Calculated properties

| crystal | space group | case | experiment | theory | remark | result |
|---|---|---|---|---|---|---|
| rock-salt zirconium nitride | Fm3̄m, No. 225 | uniaxial [111] strain of +3%, laterally clamped | - | GGA-PBE | - | lowest optical phonon at the zone centre (negative if imaginary) 441.8 cm⁻¹ |
| sodium lanthanum titanate (NaLaTi₂O₆) | P4/mmm, No. 123 | under biaxial strain of -1% in the (110) plane | - | r²SCAN | - | theoretical smallest direct gap 2.608 eV |
| Ni₃Hf | R3̄m, No. 166 | - | - | r²SCAN+rVV10 | - | volume 12.4 Å³/atom |
| Zn₂CdMgS₄ | P3m1, No. 156 | under biaxial strain of -1.5% in the (0001) plane | - | HSE06+D3(BJ) | - | theoretical band gap 2.78 eV |
| cristobalite-type boron arsenate | I4̄, No. 82 | under biaxial strain of -0.75% in the (110) plane | - | GGA-PBEsol | - | strain normal to the (110) plane 0.478 % |
| ordered Nb₀.₂₅Ta₀.₇₅O₂ | Cm, No. 8 | - | - | GGA-PBEsol | - | mean distance from the Ta site to its first shell of neighbours 2.030 Å |
| NiPdGe₂ | Pmn2₁, No. 31 | under biaxial strain of -2.4% in the (001) plane | - | GGA-PBEsol | - | density of states within about 0.2 eV of the Fermi level 0.329 states/eV per atom; energy relative to the unstrained cell 11.25 meV/atom; mean in-plane stress, positive in tension -5.051 GPa |
| α-PbO | P4/nmm | - | volume 19.83 Å³/atom (295 K, diffraction) | rev-vdW-DF2 | - | volume 20.5 Å³/atom |
| CdPbH₄ | P4/mmm, No. 123 | at a pressure of 2 GPa | - | LDA | - | density of states within about 0.2 eV of the Fermi level 0.140 states/eV per atom |
| MnPt₂Fe₃ | P4/mmm, No. 123 | - | - | GGA-PBEsol | - | formation energy -0.01 eV/atom |
| RuV4TaO12 | Cmmm | - | - | r²SCAN | doubtful | net magnetic moment 0.17 μB/atom |
| lithium bismuthate (LiBiO₃) | R3̄, No. 148 | lattice parameters set to LiNbO₃ values | - | LDA | - | lowest optical phonon at the zone centre (negative if imaginary) 98.20 cm⁻¹ |
| InB₂Sb₃ | Imm2, No. 44 | - | - | r²SCAN | doubtful | density of states within about 0.2 eV of the Fermi level 0.048 states/eV per atom |
| In₃Au | C2/m, No. 12 | under biaxial strain of -0.75% in the (001) plane | - | PW91 | doubtful | mean Fermi velocity 9.542 10⁵ m/s; energy relative to the unstrained cell 0.307 meV/atom |
| Ga₅InAs₆ | Pmm2, No. 25 | +6.75% shear, axes [001] and [100] | - | MACE-MPA-0+D3(BJ) (machine-learned potential) | - | energy relative to the unstrained cell 15.09 meV/atom; shear stress 2.991 GPa |
| VInTe₄ | P6̄m2, No. 187 | AFM, alternating (101̄0) planes | - | PBE+D3(BJ) | - | density 7.057 g/cm³; mean distance to the nearest neighbour 2.837 Å |
| Pb₂CaSrO₆ | I4̄2m, No. 121 | - | - | LDA | - | lowest optical phonon at the zone centre (negative if imaginary) -180.5 cm⁻¹ |
| CuIn2GeO6 | P-6m2 | -1.2% biaxial strain in the (0001) plane | - | r²SCAN | - | lattice constant a 3.396 Å; lattice constant c 11.62 Å; density 6.608 g/cm³; mean distance to the nearest neighbour 1.949 Å; shortest distance from O to its first shell of neighbours 1.816 Å; longest distance from O to its first shell of neighbours 2.097 Å |
| Fe | I4/mmm | -1% biaxial strain in the (100) plane | unstrained Fe (fcc, Fm-3m): ordered moment 0.7 μB (for Fe, metastable fcc phase) | GGA-PBE | - | density of states within about 0.4 eV of the Fermi level 1.280 states/eV per atom; largest spin moment on one atom 1.512 μB; energy relative to the unstrained cell 3.737 meV/atom; mean in-plane stress, positive in tension -5.114 GPa |
| GeSb₂Se₄ | I4̄m2, No. 119 | - | - | GGA-PBE | - | volume 26.7 Å³/atom |
| CdZn2Sb2 | P-3m1 | - | - | CHGNet 0.3.0 (machine-learned potential) | - | volume 25.3 Å³/atom |
| TaSiCSn | Pmm2, No. 25 | at a pressure of 20 GPa | - | LAK | doubtful | mean Fermi velocity 5.235 10⁵ m/s |
| hcp Nb | P63/mmc | - | - | PET-MAD-S 1.6 (machine-learned potential) | - | energy relative to the bcc structure 308.7 meV/atom |
| ZnSn₂Te₃ | P3̄m1, No. 164 | - | - | r²SCAN | - | lattice constant a 4.350 Å; lattice constant c 10.68 Å; density 6.506 g/cm³; mean distance to the nearest neighbour 3.043 Å |